- NaMnF3 in Fddd, gap: HSE06, wavelength: 589, thickness: 500: r2SCAN+U calculated Kane energy parameter of the lowest vertical band-to-band transition 0.00 eV
- BiXeF7 in P21/m: r2SCAN+D4 net spin moment 0.00 μ_B/atom
- O5PRuSr in C2/c: a learned potential, which relaxed it where DFT didn't MLIP-optimized volume 12.01 Å³ per atom, MLIP formation energy of the MLIP-relaxed structure -2.339 eV atom⁻¹, distance to the convex hull for the structure optimised solely with a machine-learnt potential 137 meV/atom
- paralaurionite (ClHOPb): r2SCAN+rVV10 cell volume per atom 17.3 Å³ per atom [experiment: volume = 17.49 Å³/atom (diffraction)]
- AgPdVO4 in Fdd2: r2SCAN+U net spin moment 0.00 μ_B/atom
- Br4FTa in I4/m: r2SCAN+rVV10 net spin moment 0.00 μ_B/atom
- Cu2Re3Ti2 in I4/mmm: r2SCAN net spin moment 0.00 μ_B/atom
- CuFe3Li4O8 in R-3m: r2SCAN+U theoretical density 4.46 g/cc, energy relative to competing phases 32 meV/atom